DFT results

MnBiS2Cl (Pnma) by r2SCAN meta-GGA (remark: not the ground state) -> maximum atom-resolved spin moment 4.513 μ_B
rhombohedral samarium oxyfluoride by r2SCAN+SOC -> maximum atom-resolved spin moment 4.785 μ_B, magnitude of the largest atomic orbital magnetic moment 0.527 μ_B
Cu4Co2SiGeO10 (Cm) by HSE06 hybrid DFT (remark: doubtful) -> maximum atom-resolved spin moment 2.710 μ_B
PaCl4 (I41/amd) by r2SCAN meta-GGA -> maximum atom-resolved spin moment 1.035 μ_B
FeNi5Ga2(100) surface (I4/mmm), 3.7 Å thick film by r2SCAN meta-GGA -> maximum atom-resolved spin moment 3.321 μ_B
Nb3VS8 (Imm2) by r2SCAN+D3(BJ) -> maximum atom-resolved spin moment 1.256 μ_B
CoSbO4 (C2/c) by r2SCAN meta-GGA -> maximum atom-resolved spin moment 1.823 μ_B
Sr4RuGaO8 (Cmmm) by r2SCAN+SOC (remark: not the ground state) -> maximum atom-resolved spin moment 2.001 μ_B, magnitude of the largest atomic orbital magnetic moment 0.022 μ_B
Cr3PdN (R-3m), Ni at the Pd position (Ni(Pd)), substituted fraction x = 1/7 by DFT (PBEsol) (remark: doubtful) -> maximum atom-resolved spin moment 0.486 μ_B
TiTaMnIr, (110) film, approximately 9 Å thick by DFT (PBEsol) (remark: doubtful) -> maximum atom-resolved spin moment 0.235 μ_B
gadolinium bismuthide(001) surface (Fm-3m), 15.7 Å thick film by r2SCAN meta-GGA -> maximum atom-resolved spin moment 6.805 μ_B
Ba3Ru2NiO9 (P-3m1) by LDA+U (remark: not the ground state; doubtful: the moment doesn't fit the electron count, so bands are partly filled on this k-mesh) -> maximum atom-resolved spin moment 1.714 μ_B
Ca2MnWO6 (P21/c) by BEEF-vdW (remark: not the ground state) -> maximum atom-resolved spin moment 4.394 μ_B; vs expt.: ordered moment = 4.91 μB (for Mn, 1.9 K, neutron powder diffraction)
melilite-type Sr2CuSi2O7 by r2SCAN meta-GGA -> maximum atom-resolved spin moment 0.708 μ_B
Co (P6/mmm) by HSE06 hybrid DFT -> maximum atom-resolved spin moment 2.154 μ_B; vs expt.: Co (phase not stated): ordered moment = 1.71 μB (for Co, spin moment, 3d plus 4s, neutron diffraction)
LaCrS3 (Pnma) by AM05 -> maximum atom-resolved spin moment 3.030 μ_B